Compound, Symmetry, System, Functional, Remark, Magnetic moment [μB/atom], expt.
sanguite (CuKCl3), -, -, PBEsol+D3(BJ), not the ground state, 0.0, -
Ir2Sr4O9, No. 164, -, HSE06 hybrid DFT, -, 0.3, -
LaFe, R-3m, "(11-20) surface, 5.9 Å film", HSE06 hybrid DFT, doubtful: the result may owe much to the strain of another method's geometry, 0.7, -
AgNiPt4(101) slab, No. 123, film thickness 8.0 Å, HISS, -, 0.4, -
NiCoPd8Fe6, No. 65, -, HSE06 hybrid DFT, -, 1.6, -
CsYMnBr6, P312, "(11-20) surface, 14.0 Å film", HISS, -, 0.6, -
Ni3Pt4Fe(100) slab, No. 139, film thickness 5.7 Å, HSE06 hybrid DFT, -, 1.1, -
CuCo4Ti5(101) slab, No. 123, film thickness 11.5 Å, r²SCAN+rVV10, doubtful, 0.4, -
Co5Ir(010) slab, No. 8, film thickness 7.6 Å, DFT (PBEsol), -, 1.6, -
AlCo8(001) slab, No. 139, film thickness 3.5 Å, DFT (PBEsol), -, 1.5, -
Cu6Au5Mn(001) slab, No. 71, film thickness 5.9 Å, HSE06 hybrid DFT, -, 0.4, -
CoAgCl3, No. 36, -, HISS, not the ground state, 0.6, -
VTl2Cl5F, No. 107, -, r2SCAN meta-GGA, -, 0.1, -
Sn4MnTe5(110) slab, No. 79, film thickness 20.7 Å, HSE12s, not the ground state, 0.5, -
VNb2S6, No. 162, -, rVV10, -, 0.2, -
MgVO3, Cmcm, "(010) surface, 20.3 Å film", DFT (PBEsol), -, 0.2, -
VAl2O5(001) slab, No. 63, film thickness 4.8 Å, r2SCAN meta-GGA, -, 0.1, -
Fe2Si(10-10) slab, No. 189, film thickness 16.7 Å, HSE06 hybrid DFT, -, 1.6, -
GaCoFeCr(110) slab, No. 216, film thickness 6.0 Å, vdW-DF, doubtful, 0.3, -
K2TiF5, Immm, "(100) surface, 4.0 Å film", HSE06 hybrid DFT, -, 0.1, -
Cu2Co2YMg, No. 44, -, r²SCAN-L, -, 0.3, -
monoclinic MnCoLa2O6(010) slab, -, film thickness 8.1 Å, HSE06 hybrid DFT, -, 0.6, -
Al2FeMn, No. 119, -, HISS, -, 1.5, "Al2FeMn (alloy, Pm-3m): saturation moment per atom 0.44 μB (2 K, SQUID)"
RhCo2Fe5, No. 139, -, DFT-LDA, -, 2.2, -